With PET-OMAD-S (machine-learned potential), we obtain for Al1 Ga2 P3 in C222 (biaxial ε∥ = +3%, (010) plane) a volume per atom of 20.8 Å³ per atom.
With SevenNet-l3i5 (machine-learned potential), we obtain for Li2 Nb1 Se6 Ta1 in R-3 an elastic stiffness coefficient c44 of 35.59 GPa, a Poisson's ratio (Voigt–Reuss–Hill average) of 0.279, an aggregate compressional wave velocity VP of 3.744 km/s, a transverse sound velocity vt of the polycrystalline aggregate of 2.073 km/s and a θD from elastic constants of 245.6 K.
With LDA, we obtain for Ag1 Ni1 in P-6m2 an incompressibility of 180 GPa.
With r²SCAN, we obtain for HfTi3Si4 in Pm (+1.5% biaxial strain in the (001) plane) a lattice parameter along the a axis of 5.136 Å, a unit-cell parameter b of 3.722 Å, a length of lattice vector c of 6.532 Å, a theoretical density of 5.778 g/cm³, an average distance from each atom to its closest neighbor of 2.521 Å and a minimum distance from Ti to its nearest neighbors of 2.577 Å.
Calculations on RuCo3 in Cmmm with MACE-MPA-0 (machine-learned potential) yield a volume per atom of 11.8 Å³ per atom.
Calculations on Co2 Pt2 Sb1 Sn1 in R3m with PET-OMat-S (machine-learned potential) yield an incompressibility of 118 GPa.
With PBE+D3, we obtain for Al1 As1 Ga1 N1 in P3m1 a mean Fermi velocity ⟨vF⟩ of 3.881 10⁵ m/s.
Calculations on As3 Ga2 In5 P4 in R3m (biaxial ε∥ = +2%, (11-20) plane) with PET-OMat-S (machine-learned potential) yield a volume per atom of 26.9 Å³ per atom.
Calculations on a sheet of CeTe3 (-2% biaxial strain in its plane) with r²SCAN+rVV10 yield a largest on-site spin moment of 0.847 μ_B.
With GGA-PBE, we obtain for Ge4SSeTe2 in Pm (+1.12% shear strain between [100] and [010]) (remark: doubtful: the gap is so narrow that the bands may be inverted) an electron band mass of 0.31 m0.
Calculations on ordered Sn0.25Ge0.125Si0.625 in Cmm2 with GFN1-xTB (tight binding) yield an incompressibility of 71 GPa.
With LDA (VWN), we obtain for Al1 As3 Ga2 in Imm2 (+1.6% [010] uniaxial strain) a theoretical energy gap of 0.37 eV.
With GGA-PBEsol, we obtain for BeZnSnGeP4 in I-4 (+1.5% shear strain between [001] and [110]) a theoretical minimum direct energy gap of 1.091 eV.
Calculations on cubic K3Bi (+2% [110] uniaxial strain) with PBE0 yield a theoretical minimum direct energy gap of 1.337 eV.
Calculations on Pb1 Te2 Zn1 in R-3m with GGA-PBE yield a mean density of states in a window of roughly ±0.2 eV centred on EF of 0.186 states/eV per atom and a mean Fermi velocity ⟨vF⟩ of 5.689 10⁵ m/s.
With HSEsol, we obtain for TiSiC2 in Pm a theoretical minimum direct energy gap of 2.008 eV.
With LDA, we obtain for a sheet of Al1 B1 N2 an in-plane ⟨Y2D⟩ of 154.7 N/m.
With rSCAN, we obtain for ordered CdS0.2Se0.8 in R3m (biaxial ε∥ = +1%, (001) plane) a theoretical minimum direct energy gap of 1.004 eV.
Calculations on NaY2Zn8In in Pmm2 (+1.6% uniaxial strain along [001]) with GGA-PBE yield a mean density of states in a window of roughly ±0.4 eV centred on EF of 0.481 states/eV per atom, a strain energy per atom of 1.180 meV per atom and a σ (uniaxial, tension positive) of 1.234 GPa.
With GGA-PBEsol, we obtain for Hf2 O8 Ti1 W1 in Pmmm (+2.4% [100] uniaxial strain, lateral dimensions fixed) a net spin moment of 0.10 Bohr magnetons per atom.
Calculations on cubic BaTiO3 in Pm-3m (+1.5% biaxial strain in the (001) plane, other dimensions held) with optB88-vdW yield a theoretical energy gap of 1.59 eV. Experiment gives unstrained BaTiO3 (Pm-3m) a band gap of 3.41 eV (thermal gap from high-temperature equilibrium conductivity (above 600 C), conductivity minimum vs PO2).
With GGA-PBE, we obtain for a sheet of S2 W1 a theoretical minimum direct energy gap of 1.806 eV.
Calculations on Al1 N3 Sc2 in C2/c with LDA yield a theoretical energy gap of 0.39 eV.
Calculations on HfZrVN3 in Imm2 with GGA-PBE yield a volume per atom of 11.3 Å³ per atom.
Calculations on cubic perovskite LaAlO3 (-1.5% [110] uniaxial strain) with PBE+D3 yield a strain energy per atom of 2.814 meV per atom and a σ (uniaxial, tension positive) of -5.585 GPa.
Calculations on Al2PAs in R-3m with GGA-PBEsol (remark: doubtful) yield a mean Fermi velocity ⟨vF⟩ of 7.983 10⁵ m/s.
Calculations on half-Heusler YPdBi with r²SCAN yield a volume per atom of 25.0 Å³ per atom.
With PET-OMat-S (machine-learned potential), we obtain for wurtzite SiC (biaxial ε∥ = +1.5%, (0001) plane) a volume per atom of 10.8 Å³ per atom. Experiment gives unstrained SiC (P63mc) a volume of 10.34 Å³/atom (diffraction).
With WC, we obtain for Ni1 Pd5 Te6 in P-3m1 (keeping the Cr5NiTe6 lattice) a mean density of states in a window of roughly ±0.4 eV centred on EF of 0.594 states/eV per atom.
Calculations on Pb6 S7 Sn1 in R-3m (P = 1.5 GPa) with WC (remark: doubtful: the gap is so narrow that the bands may be crossed or inverted) yield a theoretical energy gap of 0.11 eV.
Calculations on ordered Ge0.5Si0.5O2 in I-4 (biaxial ε∥ = +2.4%, (110) plane) with r²SCAN yield a length of lattice vector c of 7.639 Å, a theoretical density of 2.869 g/cm³, an average distance from each atom to its closest neighbor of 1.642 Å, a minimum distance from Si to its nearest neighbors of 1.623 Å, a maximum first-shell bond length around silicon of 1.624 Å and a lattice strain Δd/d0 of the (110) planes of -1.217 %.
Calculations on SnGe3Se3Te in Pm (-3% biaxial strain in the (001) plane) with rev-vdW-DF2 yield a theoretical energy gap of 0.00 eV.